## tantalum monoboride, thin film exposing the (001) face, ~8 Å thick, outermost Ta replaced by Mo
GGA-PBEsol results
average nearest-neighbor distance: 2.045 Å
vertical distance between the top and bottom atoms: 6.074 Å
minimum distance d_min from a substitution site to any atom in the rest of the slab: 2.269 Å

## tetragonal PbSnO₂ (P4/nmm), two-dimensional structure, thickness of 4 layers
PBE0@PBE results
calculated energy gap: 2.06 eV

## monoclinic BiSbSeTe₂ (Cm), substitutional As impurity at the Se site (3-fold site), on 1 of 6 sublattice sites
PBE+D3(BJ) results
remark: doubtful
substitution energy: 0.91 eV

## monoclinic CdMnCl₄ (C2/m)
rev-vdW-DF2 results
lattice parameter a: 11.80 Å
length of lattice vector b: 3.752 Å
lattice parameter c: 6.540 Å
mass density: 3.608 g cm⁻³
average nearest-neighbor distance: 2.559 Å
β (conventional cell): 100.6 degrees

## monoclinic HfO2 (P21/c), (001) surface, 7.9 Å film
GGA-PBE results
conduction band minimum below the vacuum level: 2.88 eV
observed: HfO2 (phase not stated): electron affinity 2.7 eV

## GeAsSe, substitutional Ga impurity at the Ge site (site 2 of 2) in a sheet, on 1 of 8 sublattice sites
vdW-DF-cx results
E_vac − E_F: 5.70 eV

## CuPt-ordered Ga₀.₅Al₀.₅As (112̄0) (R3m), d_slab = 8.0 Å
GGA-PBE results
ionization potential (IP): 5.14 eV

## tetragonal tungsten disilicide (110), d_slab = 13.6 Å
GGA-PBEsol results
E_vac − E_F: 4.41 eV
observed: WSi2 (I4/mmm): work function 4.7 eV (approximate mid-value of reported values)

## orthorhombic magnesium molybdate (Cmcm)
HSEsol results
calculated energy gap: 5.38 eV
observed: MgMoO4 (C2/m): band gap 4.97 eV (single crystal, optical absorption edge)

## rhombohedral FeNiHf₂O₆ (R3)
CHGNet 0.3.0 (machine-learned potential) results
bulk modulus: 128 GPa

## WC-type molybdenum phosphide
r²SCAN+SOC results
volume per atom: 14.4 Å³/atom
observed: volume 14.35 Å³/atom (diffraction)

## L10 PdZn (P4/mmm), (101) surface, 8.9 Å film
DFT-LDA results
E_vac − E_F: 5.02 eV